Computed values

Lu2NO (P4/mmm, #123) by DFT (r2SCAN) → atomic volume 13.0 Å³/atom
Co3RuNi4Si4 (P-1, #2) by hybrid DFT (HSE06) (remark: doubtful: it includes the strain energy of another functional's geometry) → relative energy E_rel (reference: Pm ordering) 195.9 meV atom⁻¹
Li3LuBi2 (P-3m1, #164) by SevenNet-0 (machine-learned potential) → modulus of rigidity (Hill average) 16.57 GPa, E_VRH 44.08 GPa, C11 73.75 GPa, C12 33.32 GPa, C13 29.42 GPa, C33 60.37 GPa
Y2MoO6 (Ccce, #68) by r2SCANh → calculated direct band gap 3.486 eV
SnPd2SbBi2 (Cm, #8) by rev-vdW-DF2 → calculated energy band gap 0.00 eV
CaPb2O5 (C2/c, #15) by hybrid DFT (HSE06) → calculated direct band gap 1.682 eV
CuAuAgIn (F-43m, #216) by DFT (r2SCAN) → atomic volume 17.0 Å³/atom
NbMoIr2Co4 (Amm2, #38) by SevenNet-0 (machine-learned potential) (remark: without LO-TO splitting) → highest phonon wavenumber at q = 0 (without LO–TO splitting) 212 cm-1
Pt2Co3Ni2Al7 (P2/m, #10), [010]–[100] shear strain: +1.5% by DFT-PBEsol → density of states N(E) averaged over approximately EF ± 0.4 eV 0.514 states/eV per atom, spin polarisation in the vicinity of the Fermi level -5.87 %, maximum spin magnetic moment on a single atom 0.537 μB, elastic strain energy 1.067 meV atom⁻¹, shear stress σs 1.859 GPa
W3S2Se2Te2 (P3m1), at 0.5 GPa by DFT (LDA) → calculated direct band gap 1.500 eV
TaCoP (Pnma, #62) by BEEF-vdW (remark: doubtful: it includes the strain energy of another functional's geometry) → E_form -0.79 eV/atom
AuAg2Sn4 (C2/m, #12) by hybrid DFT (HSE06) → atomic volume 23.5 Å³/atom
stannite Cu2ZnSnS4, [110] axis strained uniaxially by +0.75% by BEEF-vdW → atomic volume 20.9 Å³/atom [measured: unstrained Cu2ZnSnS4 (I-4): volume = 20.02 Å³/atom (293 K, diffraction)]
W2Co3Cu (R-3m) by DFT-PBEsol → polycrystalline transverse sound velocity 3.165 km/s, Debye temperature ΘD from the average sound velocity 461.4 K
ZnMg5Se4Te2 (P3m1, #156) by DFT-PBEsol → electron band mass 0.17 m₀
Na3AsS4 (I-42m) by PET-OMAD-S (machine-learned potential) (remark: doubtful: it relaxed to a cell whose proportions differ from the given one's by over 8%) → atomic volume 26.6 Å³/atom
Hf3PtSe8 (P-1, #2), atomic ordering with P-1 symmetry by rev-vdW-DF2 → E_form -1.04 eV/atom
AuCuBi2O2Se2 (P-4m2, #115) by MACE-MPA-0 (machine-learned potential) → atomic volume 18.7 Å³/atom
Ti5Co6Cu (Immm, #71) by BEEF-vdW (remark: doubtful: it includes the strain energy of another functional's geometry) → E_form -0.32 eV/atom
ordered Ta0.5Nb0.5As0.5P0.5 (Cm, #8), [100]–[010] shear strain: +3% by SevenNet-0 (machine-learned potential) → elastic strain energy 2.880 meV atom⁻¹, shear stress σs 1.824 GPa
NiGe2P3 (Cm, #8) by DFT (r2SCAN) → avg. NN distance at the Ge site (4 neighbors) 2.371 angstrom
IrSF (P3m1) by DFT (LDA) (remark: doubtful: it relaxed to a cell whose proportions differ from the given one's by over 8%) → modulus of rigidity (Hill average) 46.14 GPa, E_VRH 117.5 GPa, C11 250.4 GPa, C12 86.46 GPa, C13 53.45 GPa, C33 68.22 GPa
CO2 phase III, at a pressure of 4 GPa by HSE06+D3 → electron band mass 0.94 m₀
NbCr8 (I4/mmm, #139) by TM → density of states N(E) averaged over approximately EF ± 0.2 eV 0.626 states/eV per atom